Computed values

HSE06 hybrid DFT predicts that tetragonal HfNb2Mo5 (I4/mmm, No. 139) has a calculated band-gap energy of 0.00 eV.

MS-PBEl gives TaWMoAs3 (R3) (on the lattice of TaWMoP3) a calculated band-gap energy of 0.00 eV.

HSE06 hybrid DFT predicts that trigonal Cs2Mg2Si2O7 (P-31m, No. 162) has a calculated band-gap energy of 6.21 eV.

HSE06 hybrid DFT gives tetragonal Sr2ZnGa3Al4 (P-4m2, No. 115) a calculated band-gap energy of 0.00 eV.

HSE06 hybrid DFT predicts that rhombohedral W2GaC (R3m, No. 160) has a calculated band-gap energy of 0.00 eV.

GLLB-SC predicts that gamma′-GaSe (R-3m) (at 2 GPa) has a calculated band-gap energy of 1.53 eV. When GaSe (layered) at ambient pressure is measured, the band gap is 2.05 eV.

DFT-LDA predicts that tetragonal RbKHgO2 (I4mm, No. 107) has a calculated band-gap energy of 2.02 eV.

PBEsol+SOC gives tetragonal La2CaAl (P4/mmm, No. 123) a calculated band-gap energy of 0.00 eV.

HSE06 hybrid DFT gives rhombohedral AgSn2Sb (R3m, No. 160) a calculated band-gap energy of 0.00 eV.

DFT (PBEsol) gives tetragonal Ga2At3 (I41/amd, No. 141) (+1.5% equibiaxial strain in (110), other strain components zero) a calculated band-gap energy of 0.00 eV.

r2SCAN meta-GGA predicts that CrB-type YGe (Cmcm) (+1.2% shear strain between [010] and [100]) has a calculated band-gap energy of 0.00 eV. Measurements on unstrained YGe (Cmcm) find a band gap of 0 eV (metallic, no gap).

r2SCAN meta-GGA predicts that tetragonal LiCu2BiS4 (I-42m, No. 121) ((001) plane strained biaxially by +1.5%) has a calculated band-gap energy of 0.00 eV.

HISS gives tetragonal Ag2ZnSiS4 (I-4, No. 82) (+0.8% axial strain in the [110] direction) a calculated band-gap energy of 3.42 eV. Measurements on unstrained Ag2ZnSiS4 (Pc) find an optical gap of 3.28 eV (at an unstated temperature, by diffuse reflectance spectroscopy).

r2SCAN meta-GGA gives monoclinic Ta2W2Ru (C2/m, No. 12) a calculated band-gap energy of 0.00 eV.

HISS+SOC gives HfPdAgAl (F-43m) a calculated band-gap energy of 0.00 eV.

r2SCAN meta-GGA predicts that hexagonal MnCuGa (P63/mmc, No. 194) (+2.4% equibiaxial strain in (11-20), other strain components zero) has a calculated band-gap energy of 0.00 eV.